Computed values

ScAuO2 (space group R-3m) (+3% biaxial strain in the (0001) plane, other dimensions held) was studied in HSE, where its calculated smallest direct gap equals 3.205 eV.
Ti5VC6 (space group P-3m1) was studied in rVV10, where its density of states within about 0.4 eV of the Fermi level equals 0.244 states/eV per atom.
LaOsSi3 (space group I4mm) (biaxial ε∥ = -2%, (001) plane) was studied in PET-OMat-S (machine-learned potential), where its energy relative to the unstrained cell equals 9.901 meV/atom and its mean in-plane stress, positive in tension equals -4.386 GPa.
MgBeZn2Se4 (space group P3m1) was studied in SevenNet-0 (machine-learned potential), where its bulk modulus equals 59 GPa.
Within vdW-DF3-opt1, SiGe (space group Iba2) (remark: doubtful: it includes the strain energy of another functional's geometry) is found to have an energy of mixing from Si and Ge in the Ia-3 structure of 14.51 meV/atom.
Al2Se5 (space group I4/m) ([100] axis strained uniaxially by +2%) was studied in SOGGA11-X, where its calculated band gap equals 3.86 eV.
Within HSE, W2Nb3C5 (space group P-6m2) (at the lattice parameters of W2Mo3C5) is found to have a density of states within about 0.2 eV of the Fermi level of 0.390 states/eV per atom.
Within rVV10, ZrPtSe2Te2 (space group P3m1) ([11-20] axis strained uniaxially by +1.5%) is found to have a density of states within about 0.2 eV of the Fermi level of 0.236 states/eV per atom, an energy relative to the unstrained cell of 1.526 meV/atom and a uniaxial stress, positive in tension of 1.255 GPa.
BaAuSi3 (space group I4mm) was studied in AM05, where its formation energy equals -0.48 eV per atom.
GaAl2P2As (space group P3m1) (2 GPa) was studied in PBE0-1/3, where its calculated band gap equals 3.23 eV.
Within HSE, chalcopyrite CuGaSe2 (space group I-42d) (ε = +1.6% along [100], all other strain components zero) (remark: without LO-TO splitting) is found to have a highest zone-center phonon of 242 cm⁻¹. As measured, unstrained CuGaSe2 (I-42d) has a highest zone-centre phonon of 257 cm⁻¹ (polarised infrared reflectivity).
Within SCAN, CaAgMgSi2 (space group I-4m2) is found to have a density of states within about 0.2 eV of the Fermi level of 0.183 states/eV per atom.
Within PET-OMAD-S+D3(BJ) (machine-learned potential), AlGaN2 (space group P4/nmm) (4/4 superlattice) is found to have a mean lattice thermal conductivity at 300 K of 16.30 W/(m K), a lattice thermal conductivity across the c axis at 300 K of 17.21 W/(m K), a lattice thermal conductivity along the c axis at 300 K of 14.47 W/(m K) and a mean lattice thermal conductivity at 300 K with a single isotope of each element of 16.39 W/(m K).
Within PET-MAD-S 1.6 (machine-learned potential), ZrTiMoLi (space group F-43m) is found to have a lowest optical phonon at the zone centre (negative if imaginary) of 170.4 cm⁻¹.
Within GGA-PBEsol, IrCu2Zn (space group I4/mmm) is found to have a phonon-limited resistivity at 300 K of 10.8 μΩ cm.
Within r²SCAN, Ru2CoAl4 (space group R-3m) (-1% uniaxial strain along [11-20]) is found to have a volume of 14.1 Å³ per atom.
Within r²SCAN, VW3 (space group P4/mmm) is found to have a phonon-limited resistivity at 300 K of 4.4 μΩ cm.
Within rVV10, CdSbP (space group P3m1) is found to have a lowest optical phonon at the zone centre (negative if imaginary) of 78.50 cm⁻¹.
In4AlP5 (space group R3m) was studied in PET-OMAD-S (machine-learned potential), where its lowest optical phonon at the zone centre (negative if imaginary) equals 39.65 cm⁻¹, its mean lattice thermal conductivity at 300 K equals 28.83 W/(m K), its lattice thermal conductivity across the c axis at 300 K equals 32.56 W/(m K) and its mean lattice thermal conductivity at 300 K with a single isotope of each element equals 28.94 W/(m K).
Sn2P2TeSe (space group Imm2) was studied in HSE, where its calculated band gap equals 0.00 eV.
InBNAs (space group R3m) (shear strain of +3% between the [1-100] and [0001] directions) was studied in OFR2, where its density of states within about 0.2 eV of the Fermi level equals 0.035 states/eV per atom, its energy relative to the unstrained cell equals 1.892 meV/atom and its shear stress equals 1.319 GPa.
Zr3CuPd2Al3 (space group P-62m) was studied in SevenNet-0 (machine-learned potential) (remark: doubtful: it relaxed to a cell whose proportions differ from the given one's by over 8%), where its elastic constant C44 equals 30.04 GPa, its Poisson's ratio (Hill average) equals 0.435, its longitudinal speed of sound in a polycrystal equals 4.769 km/s, its transverse speed of sound in a polycrystal equals 1.620 km/s and its elastic Debye temperature equals 211.3 K.
Within HSE, Ir2CuAl (space group P4mm) (remark: doubtful: it includes the strain energy of another functional's geometry) is found to have a formation energy of -0.25 eV per atom.
LiOH (space group Ama2) was studied in HSE, where its calculated band gap equals 6.56 eV.